crystal	symmetry	measured	theory	ΔH_f [eV/atom]
tetragonal Ba2CrS2Br2	I4/mmm	-	r²SCAN+rVV10	-2.1
Li2In3	P4/mmm	-	DFT (r2SCAN)	-0.3
monoclinic Zr3Ni16Ru4P6	Cm	-	DFT (PBEsol)	-0.6
orthorhombic SrCaTi2O6	Pmc21	-	DFT (r2SCAN)	-3.4
cubic Ti3Sb	-	-	DFT (LDA)	-0.4
orthorhombic Cs2TeS2	Imm2	-	DFT (r2SCAN)	-1.0
tetragonal RhAl5	I4/mcm	-	DFT (r2SCAN)	-0.5
Tl2Cr2O7	C2/c	-	r²SCAN+rVV10	-1.6
YbGaSn	P63/mmc	-	DFT (r2SCAN)	-0.6
orthorhombic K2MoSe4	Pnma	-	r²SCAN+rVV10	-0.9
tetragonal NaLi2AsS4	I-42m	-	DFT (r2SCAN)	-1.0
tetragonal SnAs	I4mm	-	r²SCAN+rVV10	-0.1
Ca2AlNbO6	R-3	-	DFT (r2SCAN)	-3.3
trigonal Li2MgPb3	P-3m1	-	DFT (r2SCAN)	-0.3
LaSCl	P4/nmm	-	r²SCAN+D4	-2.7
BiTe	P-3m1	formation enthalpy = -34 kJ/mol, or -0.1762 eV/atom (298 K, EMF of concentration cells)	DFT (r2SCAN)	-0.2
orthorhombic Nb2Be2Si	Fdd2	-	DFT (r2SCAN)	-0.5
Cs2PtI6	Fm-3m	-	DFT (r2SCAN)	-1.0
orthorhombic LuNiAl4	Cmcm	-	DFT (r2SCAN)	-0.6
rhombohedral Li2BaMg2Si2	R-3m	-	r²SCAN+rVV10	-0.4
tetragonal AcGeS	P4/nmm	-	r²SCAN+rVV10	-1.5
Yb3LuPd4	Im-3m	-	DFT (r2SCAN)	-0.9
rhombohedral Hf4CN3	R-3m	-	DFT (PBEsol)	-1.7
trigonal Ba2SiH6	P3m1	-	DFT (r2SCAN)	-0.4